{"formula": "NaGaGeO₄", "sg": "I4̄, #82", "xc": "PBEsol", "lowest zone-center optical phonon frequency (negative if imaginary) [cm⁻¹]": 127.8}
{"formula": "alpha-cristobalite SiO2", "sg": "P41212", "xc": "PBEsol", "lowest zone-center optical phonon frequency (negative if imaginary) [cm⁻¹]": 45.16, "average high-frequency dielectric constant": 2.254, "static refractive index n(0) averaged over directions": 1.501, "birefringence (ne − no)": -0.004, "experiment": "electronic permittivity 2.211 (in the basal plane), refractive index 1.52 (keatite, at 589 nm, anisotropic crystal), size of the birefringence 0.003 (β-cristobalite (low), at 589 nm)"}